Lattice constant a: theory against experiment

AuCu3-type UPb3
- calculated, DFT-PBEsol: 4.738 Å
- measured: 4.792 Å

GdCu4Al8 (I4/mmm)
- calculated, PBE+U: 8.863 Å
- measured: 8.748 Å (CeMn4Al8 type)
- measured: 8.751 Å (single crystal)

corundum-type In2O3 (R-3c)
- calculated, DFT-PBE: 5.575 Å
- calculated, DFT-HSE06: 5.492 Å
- calculated, DFT-PBEsol: 5.518 Å
- calculated, DFT-r2SCAN: 5.518 Å
- calculated, DFT (LDA): 5.462 Å
- measured: 5.478 Å (rhombohedral)
- measured: 5.49 Å (corundum type)
- measured: 5.487 Å (α, corundum)
- measured: 5.483 Å (powder XRD)

K2PdF6 (P-3m1)
- calculated, DFT-r2SCAN: 5.709 Å
- measured: 5.717 Å (diffraction)